Simulation summary

Formula  Symmetry  System  measured  Theory  Remark  Result
(010) CuGaV2 surface  P21/m  slab thickness = 4.7 Å  -  HISS  -  vacuum work function 3.91 eV
HCrO2  Cc  neutral O vacancy (site 2 of 2), 32-atom cell, from the pure elements  -  MS-PBEl  doubtful: it includes the strain energy of another functional's geometry  formation energy 5.05 eV
CoGe4Pt7  Pm  -  -  SOGGA  doubtful: it includes the strain energy of another functional's geometry  formation energy per atom -0.32 eV per atom
CHfN3Zr3  Pm-3m  neutral nitrogen-on-carbon antisite, 32 atoms/cell  -  vdW-DF-C09  -  DOS within ~0.4 eV of EF 0.309 states/eV per atom
IrNi5Rh2  I4/mmm  -  -  DFT-PBEsol  -  formation energy per atom 0.04 eV per atom
BNiRh2Sc  P4/mmm  cobalt-for-rhodium substitution, substitution level 1/12  -  DFT-r2SCAN  -  a-axis lattice constant 4.079 Å; cell parameter along the c axis 3.854 Å; mean dopant–neighbour distance over the 2 closest atoms 1.927 Å; volume change per atom -1.042 %
Li4IrO4  I4/m  (101) surface, 9.8 Å film  -  r²SCAN+D3(BJ)-ATM  not the ground state  surface energy per unit area 0.72 J m-2
VRh2Ga  P4/mmm  -  -  DFT-HSE06  -  theoretical VBM–CBM gap 0.00 eV
Cu3Ga3Se2Te4  C2  -  -  DFT-r2SCAN  -  a-axis lattice constant 35.56 Å; lattice constant b 5.906 Å; cell parameter along the c axis 5.890 Å; β (conventional cell) 99.28 °
Al2B3As3Sb2  C2  Ga substituting for Al (site 2 of 2), 1 in 10  -  DFT-r2SCAN  -  DOS within ~0.4 eV of EF 0.071 states/eV per atom
(11-20) BaGa2Pt surface  R-3m  slab thickness = 4.3 Å  -  SevenNet-l3i5 (machine-learned potential)  -  surface energy per unit area 0.52 J m-2
ordered LaIr2In0.5Ga1.5  P-4m2  -  -  HSE12s  -  DOS within ~0.4 eV of EF 0.368 states/eV per atom; G_VRH 39.34 GPa; polycrystalline Young's modulus (Hill) 108.0 GPa; elastic tensor component C11 200.0 GPa; elastic tensor component C12 98.92 GPa; elastic tensor component C13 116.0 GPa
BiFSe2Sr  P4/nmm  sheet, 1 ML  -  r²SCAN+D3(BJ)  -  energy of cleavage 0.58 J m-2
AuN3Ti4  P63/mmc  chlorine-for-nitrogen substitution (site 1 of 2), 4.17% Cl-doped  -  DFT-r2SCAN  -  a-axis lattice constant 3.021 Å; cell parameter along the c axis 23.46 Å; mean dopant–neighbour distance over the 6 closest atoms 2.389 Å; volume change per atom 1.772 %
Al6Cu3Ni  P3m1  -  -  EAM (force field)  -  cell volume per atom 15.9 Å^3/atom
CaHf4Zn5  P4/mmm  -  -  DFT-HSE06  -  theoretical VBM–CBM gap 0.00 eV
S4SeTaTeZr2  Cm  -  -  rev-vdW-DF2  doubtful: it includes the strain energy of another functional's geometry  formation energy referenced to the Cm phases of Zr2TaSe5Te and Zr2TaS5Te -3.914 meV/atom
B2Ta3  P4/mbm  vanadium-for-tantalum substitution (12-fold site), substitution level 1/18  -  DFT-r2SCAN  -  DOS within ~0.4 eV of EF 0.272 states/eV per atom
AlLiSe2  I-42d  -  AlLiSe2 (Pna21): band gap 3.6 eV (powder, optical band gap)  DFT-HSE06  -  theoretical largest eigenvalue gap in the neighborhood of the Fermi level 3.996 eV; theoretical energy gap between occupied and unoccupied states 3.996 eV
β-Y2NCl3  C2/m  Br substituting for Cl (site 2 of 3), 1 in 18  -  DFT-PBEsol  -  theoretical largest eigenvalue gap in the neighborhood of the Fermi level 1.967 eV; theoretical energy gap between occupied and unoccupied states 1.967 eV
(001) Cl2I4Rb2Zr surface  C2/m  slab thickness = 12.8 Å  -  MS0  -  electron affinity χ 3.43 eV
HfMoNb  P4/nmm  -  -  PBEsol+DMFT  -  largest lasting magnetic moment of any d shell in the paramagnetic regime 0.139 μ_B; max. instantaneous d moment 1.734 μ_B; quasiparticle mass enhancement factor m*/mb 1.077
Mg4Sc3Ag  P4/mmm  Cd substituting for Sc (14-fold site), 1 in 12  -  MS-B86bl  doubtful: it includes the strain energy of another functional's geometry  substitution energy -0.19 eV
Nb2PdS6  C2/m  neutral interstitial hydrogen, 27 atoms/cell  -  rev-vdW-DF2  -  DOS within ~0.4 eV of EF 0.189 states/eV per atom
AuCu2Pd4Sn  Amm2  -  -  mBEEF  -  DOS within ~0.4 eV of EF 0.349 states/eV per atom
CdCu2SiTe4  Aem2  -  -  DFT-r2SCAN  -  formation energy per atom -0.15 eV per atom
B3N6NaPb2Sr2  Fmmm  -  -  DFT-HSE06  -  cell volume per atom 15.4 Å^3/atom
Hf3TiS5Se3  -  neutral Se vacancy (site 3 of 3) in a sheet, 36-atom cell  -  DFT (LDA)  doubtful: the moment doesn't fit the electron count, so bands are partly filled on this k-mesh  total magnetization of the cell 0.514 μ_B; max. atomic spin moment ms 0.116 μ_B
As8Ca4Cu5MnNi2  I-42m  -  -  DFT-r2SCAN  -  theoretical VBM–CBM gap 0.00 eV
Ni2TeSe3  R-3m  sheet, 1 layer  -  PBEsol+DMFT  -  largest lasting magnetic moment of any d shell in the paramagnetic regime 0.073 μ_B; max. instantaneous d moment 1.099 μ_B; quasiparticle mass enhancement factor m*/mb 1.105
ordered Cs1.5K0.5ScInO4  C2/m  -  -  DFT-HSE06  -  theoretical VBM–CBM gap 3.91 eV
AlB2-type B2Mo  -  bromine-for-boron substitution, substitution level 1/16  -  r²SCAN+SOC  -  substitution energy 6.07 eV